DFT results

1. magnesium nickel oxide (Mg$_2$Ni$_9$O$_{13}$) (space group #8): r2SCAN meta-GGA (remark: the magnetic order is undecided) site magnetic moment (max.) 1.63 μ_B, magnetisation μ$_{0M}$ 0.00 T, magnitude of the spin polarization at the Fermi level 56 %, energetic preference for ferromagnetism over the lowest-lying alternative ordering -42 meV per magnetic atom
2. Al$_2$SiTe (space group #122): r2SCAN meta-GGA ρ 3.29 g cm⁻³, formation energy with respect to competing phases 37 meV per atom, cohesive energy of the solid 3.73 eV/atom
3. intermetallic AuIn$_2$ (space group #225), compare: elements: DFT-LDA LDA-calculated energy gap 0.00 eV [measured: band gap 0 eV (a metal, no gap)]
4. intermetallic FeCo$_2$Sn$_3$ (space group #51): r2SCAN meta-GGA site magnetic moment (max.) 2.66 μ_B, magnetisation μ$_{0M}$ 0.00 T, magnitude of the spin polarization at the Fermi level 0.00 %
5. ordered Zr$_{0.25}$Ti$_{0.75}$ (space group #194): r2SCAN meta-GGA ρ 5.17 g cm⁻³, formation energy with respect to competing phases 45 meV per atom, cohesive energy of the solid 4.89 eV/atom, density of states at the Fermi energy 1.00 per eV per atom
6. kesterite Cu2ZnGeS4 (space group I-4): AMSET (on r2SCAN's bands) electron mobility μ$_n$ in the solar cell 569.2 cm²/Vs, hole mobility (μ$_h$) of the cell's absorber 61.8 cm²/Vs
7. intermetallic Ta$_{11}$Al$_4$ (space group #10): r2SCAN meta-GGA shear modulus G 94 GPa, Young's modulus 241 GPa
8. rock-salt BaTe: r2SCAN meta-GGA ρ 4.99 g cm⁻³, formation energy with respect to competing phases -312 meV per atom, cohesive energy of the solid 4.27 eV/atom [measured: density 5.13 g/cm³ (298 K), cohesive energy 707 kJ/mol (heats of formation)]
9. ZnSnAsP (space group I212121): r2SCAN+rVV10 heat of formation -0.3 eV/atom
10. marcasite-type NiSb$_2$: r2SCAN meta-GGA bulk modulus B 96 GPa
11. Tutton salt K$_2$Cu(SO$_4$)$_2$·6H$_2$O: r2SCAN+U+rVV10 (remark: the magnetic order is undecided) site magnetic moment (max.) 0.78 μ_B, magnetisation μ$_{0M}$ 0.04 T, energetic preference for ferromagnetism over the lowest-lying alternative ordering 0.0 meV per magnetic atom
12. titanium tin antimonide (Ti$_{10}$Sn$_3$Sb$_3$) (space group #189): r2SCAN+DMFT at 600 K with a fixed double counting, paramagnetic paramagnetic DMFT band gap 0.0 eV, DFT+DMFT mass enhancement factor 1.31, DMFT electronic specific heat coefficient per formula unit 63.0 mJ/(mol K²), instantaneous on-site magnetic moment m$_{inst}$ (DMFT) 1.654 μ_B, local magnetic moment at long times in dynamical mean-field theory 0.28 μ_B
13. intermetallic Mn$_3$Rh (space group #63): r2SCAN meta-GGA site magnetic moment (max.) 3.78 μ_B, magnetisation μ$_{0M}$ 0.88 T, magnitude of the spin polarization at the Fermi level 7 %, energetic preference for ferromagnetism over the lowest-lying alternative ordering -242 meV per magnetic atom [measured: Mn3Rh (Pm-3m): ordered moment 3.5 μB (for Mn, triangular structure, neutron diffraction)]
14. DyCo3B2 (space group P6/mmm, hexagonal): r2SCAN meta-GGA atomic volume 11 A^3/atom [measured: volume 11.02 Å³/atom (diffraction)]
15. Sr$_3$B$_2$S$_6$ (space group #15): HSE06 hybrid DFT calculated smallest direct gap 3.35 eV
16. CaMoO3 (space group Pnma): r2SCAN+U shear modulus G 83 GPa, Young's modulus 216 GPa
17. lithium hydride (LiH) (space group #225): r2SCAN meta-GGA ρ 0.82 g cm⁻³, formation energy with respect to competing phases -126 meV per atom, cohesive energy of the solid 2.42 eV/atom [measured: density 0.783 g/cm³ (298 K, 7Li isotope), cohesive energy 112.1 kcal/mol]
18. Li2MgGeO4 (space group Pc): r2SCAN meta-GGA ρ 3.35 g cm⁻³, formation energy with respect to competing phases -15 meV per atom, cohesive energy of the solid 4.87 eV/atom
19. HgMoO4 (space group C2/c): G0W0@r2SCAN calculated E$_g$,dir − E$_g$ (G0W0, no excitonic effects) 0.22 eV
20. MgSnN2 (space group Pna21), (320) surface: r2SCAN meta-GGA (remark: may be polar) surface energy γ 1.9 J/m²
21. Mn2SiB2 (space group P4/mbm): r2SCAN meta-GGA site magnetic moment (max.) 2.17 μ_B, magnetisation μ$_{0M}$ 0.00 T, magnitude of the spin polarization at the Fermi level 0.00 %, energetic preference for ferromagnetism over the lowest-lying alternative ordering -95 meV per magnetic atom
22. intermetallic Pr$_{12}$Ni$_6$Tl (space group #204): r2SCAN meta-GGA ρ 7.19 g cm⁻³, formation energy with respect to competing phases -11 meV per atom, density of states at the Fermi energy 0.86 per eV per atom
23. intermetallic CaNi$_4$In$_6$ (112) (space group #121), no spin: r2SCAN meta-GGA surface energy γ 1.1 J/m²
24. KBiO2 (space group C2/c): HSE06 hybrid DFT calculated smallest direct gap 2.71 eV